{"formula": "Ta2FeAl3", "sg": "P63/mmc", "xc": "r²SCAN", "density [g/cm3]": 9.32, "decomposition energy (negative if stable) [meV per atom]": -40, "cohesive energy per atom [eV per atom]": 5.58, "density of states at the Fermi level [per eV per atom]": 0.36}
{"formula": "InNb3O6", "sg": "P2_1, monoclinic", "xc": "r²SCAN", "theoretical Eg [eV]": 0.00}
{"formula": "TiO(CO3)", "sg": "Fdd2, orthorhombic", "xc": "r2SCAN+rVV10", "density [g/cm3]": 3.04, "decomposition energy (negative if stable) [meV per atom]": 42, "cohesive energy per atom [eV per atom]": 6.34}
{"formula": "Zr2As2Te", "sg": "P-3m1, trigonal", "xc": "r2SCAN+rVV10", "density [g/cm3]": 6.55, "decomposition energy (negative if stable) [meV per atom]": 32, "cohesive energy per atom [eV per atom]": 5.25, "density of states at the Fermi level [per eV per atom]": 0.31}
{"formula": "Cu2HfO3", "sg": "C2, monoclinic", "xc": "PET-MAD, harmonic, on a structure that the potential relaxed and DFT didn't", "lowest zone-center optical phonon frequency (MLIP, imaginary shown as negative) [cm-1]": 14, "ω_max(Γ) (MLIP, no LO-TO splitting) [cm-1]": 759, "MLIP-predicted frequency of the softest cell-doubling mode (negative for an unstable mode) [cm-1]": -49, "MLIP minimum phonon frequency ω_min (negative if imaginary, otherwise 0) [cm-1]": -49, "highest phonon wavenumber calculated with a machine-learning force field [cm-1]": 771}
{"formula": "Cu2Th2O7", "sg": "Fd-3m, cubic", "xc": "r2SCAN+U", "net magnetic moment μ [μB/atom]": 0.00}
{"formula": "dimolybdenum phosphide (Mo2P)", "sg": "Fm-3m, cubic", "xc": "r²SCAN", "net magnetic moment μ [μB/atom]": 0.00}
{"formula": "Ru3Ge2", "sg": "P21/m", "xc": "r²SCAN", "formation energy from the elements [eV per atom]": -0.13}
{"formula": "Ba2Bi2OSe4", "sg": "P4/mmm, tetragonal", "xc": "r²SCAN", "net magnetic moment μ [μB/atom]": 0.00}
{"formula": "NaInS2", "sg": "R-3m", "xc": "HSE06", "average volume per atom [Å³ per atom]": 21.0, "observed": "volume = 20.76 Å³/atom (diffraction)"}
{"formula": "Ba4CdScRuMoO12", "sg": "Pmmn", "xc": "r2SCAN+U+rVV10", "net magnetic moment μ [μB/atom]": 0.00}
{"formula": "SmGdCrNiSi4", "sg": "Pmmn, orthorhombic", "xc": "r²SCAN", "remark": "4f moments left out", "maximum local magnetic moment [μ_B]": 7.09, "magnetization [T]": 0.00, "magnitude of the spin polarisation P at the Fermi energy [%]": 0.00, "lowest energy among non-FM spin configurations, referenced to FM [meV per magnetic atom]": -135}